monoclinic K2SrNi2S4 [#12]
functional: MACE-MPA-0 (machine-learned potential)
bulk modulus B0: 15 GPa

Cs4Pt2S2TeSe [Cm], at 6 GPa
functional: r2SCAN
calculated VBM–CBM gap: 1.30 eV

rhombohedral LaBiAl2O6 [#146], biaxial ε∥ = +3%, (0001) plane
functional: MACE-MPA-0 (machine-learned potential)
V/N: 11.9 A^3/atom

YZrCu2 [Fm-3m]
functional: PBEsol+SOC
density of states N(E) averaged over approximately EF ± 0.2 eV: 1.374 states/eV per atom
largest local magnetic moment (spin contribution): 0.000 Bohr magnetons

tetragonal MoPt2Ag [#123]
functional: PBEsol
min. optical phonon freq. at Γ (imag. as negative): 92.52 cm^-1

rhombohedral Bi3SbSe2Te4 [#160], +1.5% [1-100] uniaxial strain, lateral dimensions fixed
functional: r²SCAN+D3(BJ)
remark: without LO-TO splitting
highest Γ-point phonon frequency: 172 cm^-1

tetragonal Pt4Pd3Si [#139]
functional: HSE06
remark: without LO-TO splitting
highest Γ-point phonon frequency: 256 cm^-1

Cs4H4TeS3 [Cm]
functional: r2SCAN
Debye characteristic temperature from elastic data: 130.2 K

β-PtO2 [#58], uniaxial [001] strain of -3%
functional: HSE06
V/N: 10.5 A^3/atom

tetragonal ordered Ta0.5Nb2.5Ru [#139]
functional: PBEsol
V/N: 16.5 A^3/atom

tetragonal Ba10SrLa [#139]
functional: MACE-MPA-0 (machine-learned potential)
min. optical phonon freq. at Γ (imag. as negative): 29.83 cm^-1

La3InS [Pm-3m]
functional: r2SCAN
density of states N(E) averaged over approximately EF ± 0.2 eV: 0.585 states/eV per atom

orthorhombic Nb3W2 [#69]
functional: r²SCAN+rVV10+SOC
density of states N(E) averaged over approximately EF ± 0.4 eV: 0.853 states/eV per atom

cubic Hf4N [#221]
functional: r2SCAN
remark: without LO-TO splitting
highest Γ-point phonon frequency: 480 cm^-1

cubic Co4N [#221], uniaxial [111] strain of -1%
functional: r2SCAN
density of states N(E) averaged over approximately EF ± 0.2 eV: 0.932 states/eV per atom
spin polarization P close to the Fermi level: -78.60 %
largest local magnetic moment (spin contribution): 2.100 Bohr magnetons
E(ε) − E(0): 0.398 meV atom⁻¹
tension-positive uniaxial stress: -1.655 GPa
experimental value: Co4N (Pm-3m): ordered moment = 1.75 μB (film, for Co, 17 K, polarised neutron reflectivity at 0.5 T)

monoclinic Sr2LaNbO6 [#12]
functional: PBEsol
ΔHf: -3.08 eV/atom

tetragonal LiYS2 [#123]
functional: PET-MAD-S 1.6 (machine-learned potential)
V/N: 20.3 A^3/atom

monoclinic ScAg3As2O8 [#12], pressure: 8 GPa
functional: PBEsol
remark: without LO-TO splitting
highest Γ-point phonon frequency: 850 cm^-1

trigonal Cs3F2Cl [#164]
functional: WC
remark: without LO-TO splitting
highest Γ-point phonon frequency: 208 cm^-1

orthorhombic Pb2Sn2SSe3 [#25], uniaxial [010] strain of +0.75%
functional: WC
V/N: 27.5 A^3/atom

rhombohedral CdGaSbSe [#160]
functional: PET-OMAD-S (machine-learned potential)
ΔHf: -0.34 eV/atom

monoclinic K2CaZn2Te4 [#12], using the K2CaCd2Te4 cell parameters
functional: r²SCANh
calculated lowest direct band-gap energy E_dir: 2.221 eV

orthorhombic HfNb2Mo [#71]
functional: r2SCAN
V/N: 18.2 A^3/atom

orthorhombic NaIn2I3 [#71], -4.5% biaxial strain in (010), no Poisson relaxation
functional: PBEsol
static relative permittivity: 16.4